| compound | symmetry | system | experimental value | theory | remark | result |
|---|---|---|---|---|---|---|
| BaPbMnO4 | I4mm, tetragonal | - | - | hybrid DFT (HSE06) | - | largest spin moment on one atom 2.888 μB |
| Mn3Sn2Se2 | R-3m, rhombohedral | - | - | hybrid DFT (HSE06) | - | largest spin moment on one atom 3.490 μB |
| NaAgMnH6 | F-43m, cubic | - | - | PBEsol+SOC | - | largest spin moment on one atom 2.872 μB; largest orbital moment on one atom, in size 0.010 μB |
| Cs2NaVI6 | P-3m1, trigonal | - | - | MS2 | - | largest spin moment on one atom 1.911 μB |
| Cr4AgHgSe8 | F-43m, cubic | FM configuration | - | DFT-LDA | - | largest spin moment on one atom 2.807 μB |
| NpS | Pm-3m | - | NpS (Fm-3m): ordered moment = 0.9 μB (for Np) | DFT (PBEsol) | doubtful | largest spin moment on one atom 4.188 μB |
| Rb2MnFeC6N6 | Fm-3m, cubic | - | - | hybrid DFT (HSE06) | - | largest spin moment on one atom 1.006 μB |
| C12H20CoN2O12 | C2/m, monoclinic | - | - | vdW-DF-C09 | - | largest spin moment on one atom 2.651 μB |
| FeAsO4 | C2 | - | FeAsO4 (P21/c): ordered moment = 4.01 μB (for Fe, 4.2 K, time-of-flight neutron powder diffraction) | LC-ωPBE | - | largest spin moment on one atom 4.186 μB |
| BaErP2O8 | P-3m1 | - | - | DFT (r2SCAN) | - | largest spin moment on one atom 2.980 μB |
| CuCoC4N4Se4 | I-4, tetragonal | - | - | HISS | - | largest spin moment on one atom 2.522 μB |
| Hf2TiVO8 | Pmm2, orthorhombic | at p = 1.5 GPa | - | hybrid DFT (HSE06) | - | largest spin moment on one atom 0.988 μB |
| Ag2Cr3TaS8 | R-3m, rhombohedral | ↑↑↓ spin order | - | DFT-LDA | - | largest spin moment on one atom 2.490 μB; energy relative to the parallel start 21.36 meV per Cr atom |
| CdIrF6 | R-3, rhombohedral | with the lattice vectors of HgIrF6 | - | hybrid DFT (HSE06) | - | largest spin moment on one atom 0.632 μB |
| CrNbO3 | R-3c, rhombohedral | - | - | hybrid DFT (HSE06) | - | largest spin moment on one atom 3.993 μB |
| Pr2Zr2O5S2 | I4/mmm, tetragonal | - | - | DFT (PBEsol) | - | largest spin moment on one atom 1.897 μB |